First-principles data

the AlSc2N3(001) surface (Immm, orthorhombic) (d_slab = 13.7 Å) was studied in PBE, where its electron affinity χ equals 2.67 eV. Within BLYP, CaPbHf2O6 (Pmm2) is found to have a volume per atom of 14.8 Å³ per atom. Fe4Co (R-3m) was studied in EAM (force field), where its volume per atom equals 11.6 Å³ per atom. AlB2-type TaB2 was studied in PBEsol, where its density of states within about 0.4 eV of the Fermi energy equals 0.309 states/eV per atom. Within HSE06@PBE, neutral oxygen in an interstitial position in Mo2SBr2 (Cmcm, orthorhombic) (simulation box of 30 atoms) is found to have a calculated largest Eg near the Fermi energy of 1.649 eV and a calculated occupied-unoccupied gap of 1.649 eV. Experimentally, Mo2SBr2 (Cmcm) has a band gap of 1.64 eV (single crystal, direct, freshly cleaved bulk crystal surface, p-type, scanning tunneling spectroscopy). A neutral native oxygen interstitial in CuBa2O2Cl (R-3m, rhombohedral) (supercell size: 24 atoms, reference: pure elements) was studied in PBE (remark: doubtful: it includes the strain energy of another functional's geometry), where its formation enthalpy equals -0.61 eV. α-GeSe (Pnma, orthorhombic) was studied in HSE06@PBE, where its calculated direct band gap equals 1.363 eV. Experimentally, it has a smallest direct gap of 1.15 eV (single crystal, room-temperature absorption). Within PBE, a neutral S-on-Ga antisite in a sheet of GaS (36-atom cell, Ga-rich) is found to have a formation enthalpy of 4.39 eV.